Computed values

Formula  Space group  Functional  Remark  Result  expt.
C15 HfV2  -  vdW-DF3-opt2  -  lattice constant a 7.245 Å  a = 7.397 Å (MgCu2 type)
rhombohedral Rh2O3  R-3c  r²SCAN  -  volume 10.6 Å³/atom  -
DyCuGe  P63mc  vdW-DF3-opt2  -  longitudinal speed of sound 4.43 km/s; transverse speed of sound 2.59 km/s; Debye temperature 320 K  -
monoclinic CaV2O6  C2/m  PBE  it relaxed far from the starting structure  static permittivity 11.8  static permittivity = 10.2 (ceramic, microwave frequency)
rock-salt YbSe  Fm-3m  rVV10  -  volume 25.3 Å³/atom  volume = 26.09 Å³/atom (diffraction)
hexagonal SrIn2As2  P6_3/mmc  PBEsol, Reuss's bound at 300 K, on the crystal relaxed again in that  -  bulk modulus 47 GPa  -
hexagonal CeCo3B2  P6/mmm  LAK  -  energy of formation -0.19 eV/atom  -
orthorhombic Sr2Si5N8  Pmn2_1  r2SCANh  -  volume 12.1 Å³/atom  -